Calculated properties

According to PET-OMat-S (machine-learned potential), Ca4GeBr4 (P-43m) (remark: without LO-TO splitting) has a highest Γ-point phonon frequency of 212 cm⁻¹.
According to PET-OMat-S (machine-learned potential), AuCuPb4Sn4 (C2) has a softest optical mode frequency at q = 0 (negative if unstable) of 30.25 cm⁻¹.
At the r2SCAN level, ordered SrZr0.5Ti0.5O3 (Fm-3m) (+1% (111) biaxial strain) shows an a-axis length of 8.092 Å, a crystal density of 5.144 g/cc, a mean NN distance of 2.149 Å, a smallest first-neighbour distance of oxygen of 1.965 Å, a longest O–neighbour distance in the first coordination sphere of 2.082 Å and a perpendicular strain ε⊥ along the (111) normal of -0.739 %.
According to r2SCAN, ordered GeSe0.5S0.5 (Pmc21) has a computed minimum direct band gap of 1.123 eV. Experimentally, GeSe0.5S0.5 (alloy, Pnma) has a smallest direct gap of 1.38 eV (polarised absorption and photoreflectance).
At the PBEsol level, In5Ga2SbAs6 (R3m) shows a ΔEf of -0.17 eV atom⁻¹.
At the PBE level, ScAlO3 (R3m) (uniaxially strained by +2% along [11-20]) shows a hole effective mass (harmonic mean over directions) of 0.918 m₀.
At the PBE+D3(BJ) level, Mo2S3Te (P3m1) (+1.5% uniaxial strain along [0001]) shows a volume of 19.0 Å³/atom.
According to PBEsol, HfN (P63/mmc) (+1% (0001) biaxial strain) has a volume of 11.6 Å³/atom. In experiments on unstrained HfN (Fm-3m), the volume is 11.53 Å³/atom (diffraction).
At the SevenNet-0+D3(BJ) (machine-learned potential) level, c-HfO2 shows a ΔEf of -3.60 eV atom⁻¹. Experiment gives HfO2 (phase not stated) a formation enthalpy of -1118 kJ/mol, or -3.862 eV/atom (298 K).
At the r²SCANh level, NaY2CuS4 (Cmcm) shows a computed minimum direct band gap of 1.844 eV.
At the PET-MAD-S 1.6+D3(BJ) (machine-learned potential) level, ordered In0.75Ga0.25Se0.5S0.5 (P3m1) shows a volume of 26.6 Å³/atom.
According to PBE+D3, Au (Fm-3m) has a volume of 17.2 Å³/atom. When Au (Fm-3m) is measured, the volume is 16.88 Å³/atom (293 K, diffraction).
At the PBE level, CoNi4Si10 (I4/mmm) shows an a-axis length of 3.835 Å, a c-axis lattice parameter of 27.04 Å, a crystal density of 4.798 g/cc, a mean NN distance of 2.334 Å, a smallest first-neighbour distance of silicon of 2.326 Å and a longest Si–neighbour distance in the first coordination sphere of 2.722 Å.
According to SevenNet-0 (machine-learned potential), Sn2Ge3C7 (P3m1) (remark: doubtful: it relaxed to a cell whose proportions differ from the given one's by over 8%) has a volume of 12.5 Å³/atom.
According to PET-MAD-S 1.6 (machine-learned potential), SnGe7 (Pmm2) has a volume of 24.6 Å³/atom.
According to PBE, KLaHf2O6 (Fm-3m) has a CBM effective mass of 4.01 m₀.
According to r²SCAN+rVV10, BiVC2 (R3m) has a volume of 17.2 Å³/atom.
At the r2SCAN level, L12 Fe3Ni shows an electronic density of states near the Fermi level (within about 0.2 eV) of 1.004 states/eV per atom, an average electron speed at the Fermi level of 3.159 10⁵ m/s, a near-EF spin polarization of -75.30 % and a highest spin magnetic moment among all atomic sites of 2.878 Bohr magnetons.
According to LDA, BaLi2S2 (P-3m1) has a volume of 21.6 Å³/atom.
According to rSCAN, CuSe (Fm-3m) has an electronic density of states near the Fermi level (within about 0.2 eV) of 0.508 states/eV per atom and an average electron speed at the Fermi level of 8.324 10⁵ m/s.
According to PBE, ordered Mg0.25Zn0.75Se (Pm-3m) has a softest optical mode frequency at q = 0 (negative if unstable) of 30.45 cm⁻¹.
At the PBEsol level, NaH2AlCO5 (Imma) (+2% uniaxial strain along [001], other dimensions held) (remark: doubtful) shows a hole effective mass (harmonic mean over directions) of 5.259 m₀.
At the PET-MAD-S 1.6 (machine-learned potential) level, CuHfF6 (P-1) (remark: doubtful; without LO-TO splitting) shows a highest Γ-point phonon frequency of 624 cm⁻¹.
At the LDA level, TiMoN (P3m1) (on the lattice of TiMoC) shows a computed E_gap of 0.00 eV.
At the PBE level, ordered Hf0.25Ti0.75O2 (P2) (+0.75% (001) biaxial strain) shows a longest O–neighbour distance in the first coordination sphere of 2.200 Å and a perpendicular strain ε⊥ along the (001) normal of -0.627 %.
At the LDA level, ordered Ga0.25Al0.75P0.5As0.5 (P3m1) shows a hole effective mass (harmonic mean over directions) of 0.230 m₀.
At the optB88-vdW level, cubic double perovskite Ba2MgWO6 shows a computed E_gap of 2.77 eV.
At the SevenNet-l3i5 (machine-learned potential) level, LaNiAl2 (Cmmm) (+1.5% biaxial strain in the (001) plane) shows a volume of 20.6 Å³/atom.
At the r2SCAN level, PbGe4Se3Te2 (R3m) shows a CBM effective mass of 0.23 m₀.
At the PBE level, Hf3Cr2InGa5 (Pmmn) shows an a-axis length of 5.397 Å, a cell parameter along the b axis of 8.981 Å and a c-axis lattice parameter of 7.698 Å.
At the PET-OMat-S (machine-learned potential) level, beta-Si3N4 (-0.5% (0001) biaxial strain) shows a volume of 10.5 Å³/atom. In the lab, unstrained Si3N4 (P63/m) shows a volume of 10.40 Å³/atom (295 K, diffraction).
According to PET-OMat-S+D3(BJ) (machine-learned potential), ordered MoSSe0.25Te0.75 (Pm) (+1% biaxial strain parallel to (001), zero out-of-plane strain) has a strain energy per atom of 2.694 meV/atom and an average of the two in-plane principal stresses (tension taken as positive) of 2.032 GPa.